crystal; symmetry; measured; method; remark; result
Al1 Cu2 Ni1; P2/m; -; DFT (PBEsol); -; bulk modulus B 164 GPa
rock-salt CaS; Fm-3m; highest zone-centre phonon 229 cm⁻¹ (single crystal, infrared reflection); DFT (PBEsol); without LO-TO splitting; maximum zone-center phonon frequency (no LO-TO splitting) 231 cm-1